(11-20) Na2Li2CaBi2 surface (#166), 12.3 Å thick film by DFT-PBEsol -> EA 3.26 eV
CdHgZnSe3 (Cm), (010) surface, 10.5 Å film by optB86b-vdW -> EA 4.71 eV
(100) ZnIn2SnSb4 surface (#121), 9.6 Å thick film by DFT (LDA) -> EA 4.52 eV
(10-10) β-Po surface, 5.5 Å thick film by DFT-r2SCAN -> EA 4.05 eV
(11-20) Pb3Sn2Se5 surface (#166), 6.4 Å thick film by DFT-HSE06 -> EA 4.11 eV
(001) BaTeS3 surface (#62), 11.0 Å thick film by DFT-PBEsol -> EA 3.01 eV
ZrSe2 (#187), 2D sheet, layer count 1 by HSE06+D3 -> EA 5.41 eV; vs lab value: ZrSe2 (P-3m1): electron affinity = 5.02 eV ((001) face, photoemission threshold minus known band gap)
(111) Li2PtH6 surface (#225), 3.8 Å thick film by DFT-HSE06 -> EA 2.07 eV
(11-20) Ba2TlPCl2 surface (#187), 6.6 Å thick film by DFT-PBEsol -> EA 2.59 eV
Cs2VCl4Br2 (I4/mmm), (101) surface, 11.9 Å film by DFT-r2SCAN -> EA 5.36 eV
ordered HfSe1.2Te0.8 (#8), 2D sheet, 2 layers thick by r2SCAN+D3(BJ) -> EA 4.89 eV
Mg2C3 (Pnnm), (001) surface, 5.6 Å film by DFT-HSE06 -> EA 2.35 eV
(110) RbHgBr3 surface (#12), 8.3 Å thick film by DFT-PBEsol -> EA 4.06 eV
(010) SrZnO2 surface (#33), 10.8 Å thick film by DFT-PBEsol -> EA 2.07 eV
Hf2ZrSiC4 (P3m1), (11-20) surface, 3.5 Å film by DFT-r2SCAN -> EA 2.51 eV
(11-20) ordered Cd0.75Hg0.25Te surface (#156), 11.5 Å thick film by HISS -> EA 3.80 eV
ordered In0.5Ga0.5Te, Zn-for-In substitution (Zn_In) in a sheet, on 1 of 9 sublattice sites by DFT-HSE06 (remark: doubtful) -> EA 5.32 eV
(010) InAl3As3Sb surface (#8), 6.3 Å thick film by DFT-PBEsol -> EA 4.96 eV
SrNiF6 (R-3m), (11-20) surface, 3.6 Å film by DFT-HSE06 -> EA 6.29 eV
(11-20) ordered In0.25Al0.75N surface (#160), 4.8 Å thick film by DFT-PBEsol -> EA 4.17 eV
BeGeN2 (I-42d), (110) surface, 8.9 Å film by OFR2 -> EA 3.72 eV
FrYO2 (P63/mmc), (11-20) surface, 7.1 Å film by HISS -> EA 0.84 eV
KHgSe, (001) thin film, slab thickness of about 7 Å, surface indexed in the ordered cell by HSE06@PBE -> EA 2.11 eV
(010) RbAgH2Br4 surface (#23), 8.1 Å thick film by DFT-r2SCAN -> EA 2.48 eV
(100) LiBaGaP2 surface (#12), 10.8 Å thick film by DFT-PBEsol -> EA 2.86 eV
Li3YAs2, (10-10) thin film, around 11 Å in thickness, indices relative to the ordered structure's axes, outermost Li exchanged for Ag by vdW-DF-cx -> EA 4.59 eV
(11-20) SrCaCu2As2 surface (#164), 6.3 Å thick film by DFT-HSE06 -> EA 3.46 eV
HfZrPtSe6 (#8), 2D sheet, layer count 1 by HSE12+SOC -> EA 4.42 eV
(100) CsRbBi2S4 surface (#5), 11.8 Å thick film by DFT-r2SCAN -> EA 2.93 eV
(010) RbKSe5 surface (#8), 21.0 Å thick film by DFT-PBEsol -> EA 3.77 eV
(010) In2Al2PSb3 surface (#8), 4.4 Å thick film by DFT-r2SCAN -> EA 3.58 eV
MoTe2 (#187), 2D sheet, layer count 1 by r2SCAN+rVV10 -> EA 3.90 eV; vs lab value: MoTe2 (P63/mmc): electron affinity = 4.14 eV (film, 5.6 nm, UPS valence edge combined with the Tauc gap)